Calculated properties

Ca12Ga11Si12AsN36 [P1] by DFT (r2SCAN) => mass density 4.12 g/cc, energy relative to competing phases 36 meV per atom, cohesive energy Ec 5.12 eV/atom
CaPt8Cu18Ag4Zn [P4/mmm] by DFT (r2SCAN) => ΔEf -0.12 eV/atom
CuTaO3 [R-3c], (02-21) facet by r2SCAN+U+rVV10 => surface energy per unit area 1.23 J/m²
ScTi5N3 [C2/m] by DFT-PBEsol => net spin moment 0.00 Bohr magnetons per atom
ThOs2P2 [P3221] by r2SCAN+rVV10 => mass density 12.52 g/cc, energy relative to competing phases 6 meV per atom, cohesive energy Ec 7.03 eV/atom
Co2Pd2Te5Se [Pmmn] by a learned potential, on a structure that the potential relaxed and DFT didn't => equilibrium volume V0 from ML force field relaxation only (no DFT relaxation) 21.76 Å³/atom, MLIP formation energy (MLIP-relaxed structure, no DFT relaxation) -0.228 eV/atom, ML-potential decomposition energy (negative if stable, structure relaxed by the potential and not by DFT) 116 meV per atom
Ti2TaO6 [P42/mnm], (110) surface, slab: large by RPBE => ΔE_CO* (RPBE) -0.19 eV
Zr3GeO7 [P-1] by r2SCANh => net spin moment 0.00 Bohr magnetons per atom
niobium phosphide [I41md], (103) facet by DFT (r2SCAN) => surface energy per unit area 2.30 J/m²
ErMo15C8 [P1] by DFT-PBEsol (remark: 4f moments left out) => net spin moment 0.00 Bohr magnetons per atom
Zn3MoN4 [P-43m], (100) facet, sites: 1 by RPA, on RPBE's structures => RPA adsorption energy of H -0.37 eV
YGe2 [Cmcm], (130) facet by DFT (r2SCAN) => work function 3.80 eV
Nb6O [Fddd] by DFT (r2SCAN) => net spin moment 0.00 Bohr magnetons per atom
Mn6Co5Ga [Cmmm] by DFT (r2SCAN) => cell volume per atom 12.3 Å³/atom
LaAgZn6Al4Ta4O24 [P23] by DFT (r2SCAN) => mass density 7.47 g/cc, cohesive energy Ec 5.85 eV/atom
zirconium sesquioxide [P-4m2], (111) facet by DFT-PBEsol => surface energy per unit area 1.82 J/m²
K2BaV2(PO4)4 [P-1] by r2SCAN+U => cell volume per atom 13.9 Å³/atom
AgZnBeAlTe4 [P222] by r2SCAN+rVV10 => G-modulus 23 GPa, modulus of elasticity 60 GPa
AlNbO3 [P21] by DFT (r2SCAN) => bulk modulus B 166 GPa
Pb2LaCl2F5 [Cmcm], (100) facet by r2SCAN+rVV10 => ionisation energy 7.57 eV
Mn2Pt2Cu3 [C2/m] by DFT (r2SCAN) => mass density 12.16 g/cc, energy relative to competing phases 90 meV per atom, cohesive energy Ec 4.56 eV/atom, Fermi-level density of states 0.36 per eV per atom
Cu2GeSe2S [Imm2], neutral Cu vacancy by DFT (r2SCAN) => total magnetic moment difference (cell with one vacancy minus perfect cell) 0.00 Bohr magnetons
1T-hafnium disulfide [P-3m1] by r2SCAN+rVV10 => mass density 6.00 g/cc, cohesive energy Ec 6.09 eV/atom [lab value: density 6.03 g/cm³ (hexagonal, theoretical density)]
Sc5Zr5N4 [P-3m1], neutral nitrogen-site vacancy, nitrogen chemical potential at its upper limit by DFT-PBEsol => defect formation enthalpy ΔHf 4.18 eV
sodium hafnate [C2/m] by DFT (r2SCAN) => self-trapped hole (STH) binding energy 0.91 eV, self-trapped hole level depth 2.47 eV
half-Heusler HfIrBi [F-43m], (100) facet by DFT (r2SCAN) => surface energy per unit area 1.66 J/m²
WMoSe2S2 [Pmma] by r2SCAN+rVV10 => calculated band-gap energy 0.92 eV [lab value: WMoSe2S2 (alloy, P63/mmc): optical gap 1.74 eV (nanostructure, UV-Vis absorbance)]
Ta4Pd [Fmmm] by DFT (r2SCAN) => G-modulus 54 GPa, modulus of elasticity 150 GPa
LiGdHg30Se8S24 [Cm] by hybrid DFT (HSE06) => calculated band-gap energy 0.60 eV
Sr2CuNi2V3O12 [C2/c] by r2SCAN+U => mass density 4.64 g/cc, energy relative to competing phases 45 meV per atom
silicon diselenide [P42/nmc] by HSE06+D3 => cell volume per atom 23.3 Å³/atom [lab value: SiSe2 (Ibam): volume 28.28 Å³/atom (diffraction)]
LaMgPd2Al [P4/nmm] by DFT (r2SCAN) => G-modulus 19 GPa, modulus of elasticity 54 GPa